DFT results

At the PET-OMAD-S (machine-learned potential) level, CsKSiF6 (space group F-43m) (+0.75% uniaxial strain along [110]) shows a V/N of 18 Å³ per atom.
According to DFT-HSE06, KCdF3 (space group Pm-3m, no. 221) (on the lattice of KZnF3) has a calculated min. direct gap of 8.812 eV.
According to PET-OMAD-S (machine-learned potential), Ta4GeC3 (space group P-43m, no. 215) (on the lattice of Ti4GeC3) has a K0 of 235 GPa.
At the DFT-PBEsol level, Ba3Mo2O7 (space group I4/mmm, no. 139) (-3% biaxial strain in the (110) plane) shows a V/N of 14 Å³ per atom.
Experiment gives unstrained RbBr (rocksalt, Fm-3m) a band gap of 7.4 eV. At the DFT-PBEsol level, B2 RbBr (+2.25% uniaxial strain along [110]) shows a calculated electronic band gap of 4.0 eV.
At the MACE-MPA-0 (machine-learned potential) level, RbCuAlN2 (space group P-4m2, no. 115) shows a stiffness matrix element C11 of 98.51 GPa, a stiffness matrix element C12 of 29.90 GPa, a stiffness matrix element C13 of 23.43 GPa, a stiffness matrix element C33 of 80.76 GPa and a stiffness matrix element C44 of -11.91 GPa.
At the DFT-PBE level, BaSrF2Cl2 (space group Imma) (-1% uniaxial strain along [010]) shows a calculated min. direct gap of 5.663 eV.
At the DFT-r2SCAN level, ordered PbS0.5Te0.5 (space group Pmm2, no. 25) (-1.5% biaxial strain in the (100) plane) shows a calculated electronic band gap of 0.8 eV.
At the PW91 level, MgSnN2 (space group R3m, no. 160) shows an E_f of -0.4 eV/atom.
According to PBE0, ordered Ga0.6Al0.4P (space group R3m, no. 160) has a calculated min. direct gap of 3.306 eV.
According to DFT-PBE, AlCu (space group Pmmn, no. 59) (+3.6% biaxial strain in the (010) plane, other dimensions held) (remark: without LO-TO splitting) has a highest-frequency Γ mode without LO–TO splitting of 289 cm⁻¹.
According to SevenNet-0 (machine-learned potential), Pt2Ni2SiGe3 (space group Pm, no. 6) (+3% biaxial strain in the (010) plane) has a strain energy of 5.205 meV per atom and a direction-averaged in-plane stress σip (positive for tension) of 1.953 GPa.
According to HSE06@PBE, Ga6Al2TeSe7 (space group P3m1, no. 156) (at 4 GPa) has a calculated min. direct gap of 1.521 eV.
In experiments on unstrained LaScO3 (Pnma), the band gap is 6.0 eV (onset of optical conductivity). At the DFT-HSE06 level, LaScO3 (space group P-3m1) (on the lattice of LaYO3) shows a calculated min. direct gap of 4.656 eV.
At the DFT-PBE level, Ge2Bi2Te5 (space group Cm, no. 8) (-0.8% biaxial strain in the (001) plane) shows a V/N of 33 Å³ per atom.
According to DFT (LDA), CuInSi (space group I4mm, no. 107) has a mean density of states in a window of roughly ±0.2 eV centred on EF of 0.415 states/eV per atom and an average electron speed at the Fermi level of 10.22 10⁵ m/s.